orthorhombic magnesium silicon nitride, +3.6% shear strain between [001] and [010] by WC -> computed band gap 4.1 eV [lab value: unstrained MgSiN2 (Pna21): band gap 5.6 eV (X-ray emission and absorption)]
tetragonal InN2Sc [P4/mmm] by HSE06 -> computed band gap 1.5 eV
trigonal CdSSeZn [P3m1], +1.5% biaxial strain in the (0001) plane by PBEsol+D3(BJ) -> computed band gap 0.7 eV [lab value: Cd0.5Zn0.5S0.5Se0.5 (wurtzite, P63mc): band gap 2.45 eV (film, 300 K, optical transmission)]
tetragonal CN2NbZr2 [I4mm] by PBEsol -> computed band gap 0.0 eV
tetragonal K2PdF4 (potassium tetrafluoropalladate(II)) [P4/mmm] by LDA -> computed band gap 1.3 eV
trigonal Cd4HgS5 [P3m1], +1.6% uniaxial strain along [0001] by HSE06@PBE -> computed band gap 1.4 eV
SSeZr, two-dimensional (2D) nanosheet by PBE -> computed band gap 0.9 eV
tetragonal Ca2O6TaTi [P4/mmm], at 12 GPa by r2SCAN -> computed band gap 0.0 eV